Computed values

| compound | symmetry | method | largest magnetic moment from the spin density integrated over an atomic sphere [Bohr magnetons] | energy of the most stable non-altermagnetic spin configuration with respect to the most stable altermagnetic one [meV per magnetic atom] | measured |
|---|---|---|---|---|---|
| monoclinic cobalt orthotellurate | C2/c | r2SCAN+U | 2.59 | -2.1 | Co3TeO6 (R3): ordered moment = 2.87 μB (for Co, 1.5 K, neutron powder diffraction) |